formula, space group, system, measured, method, remark, result
BiCdO2Cl, I4mm, -, -, r2SCAN+rVV10, -, theoretical energy band gap 1.63 eV
ordered LiBa0.5Sr0.5I3, Amm2, -, -, HSE06, -, theoretical energy band gap 4.10 eV
NaNd2OsO6, P21/c, -, -, r2SCAN, 4f moments left out, net magnetization 0.00 μB per atom
calcium iron oxide (CaFe3O6), C2/m, -, -, r2SCAN+U, -, cell volume per atom 12.7 Å³/atom
CuTa2O6, P42/mnm, -, -, r2SCAN, -, cell volume per atom 11.4 Å³/atom
magnesium manganese sulfide (MgMnS2), R-3m, -, -, r2SCAN, -, maximum local moment m_max 4.39 μ_B; Js 0.00 T
K-Hg compound KHg2, I4/mmm, NM calculation, "KHg2 (α, KHg2 type, orthorhombic, Imma): density = 7.95 g/cm³", r2SCAN, -, density 7.84 g cm⁻³; cohesive energy per atom 0.84 eV/atom; DOS at the Fermi level 0.53 per eV per atom
KHgAs, P63/mmc, -, -, r2SCAN+rVV10, -, shear modulus G 20 GPa; Young's modulus 49 GPa
KSrUTe3, C2/m, -, -, PBE, -, net magnetization 0.50 μB per atom
nickel gold silicide (Ni4Au2Si7), C2/m, -, -, r2SCAN, -, cell volume per atom 13.8 Å³/atom
CaGeO3 perovskite, Pnma, -, "CaGeO3 (P-1): formation enthalpy = -1280 kJ/mol (298 K, thermochemical tables)", r2SCAN, -, enthalpy of formation -2.47 eV/atom
lithium thallium zinc sulfide (LiTlZn2S4), I-4, -, -, r2SCAN+rVV10, -, enthalpy of formation -0.86 eV/atom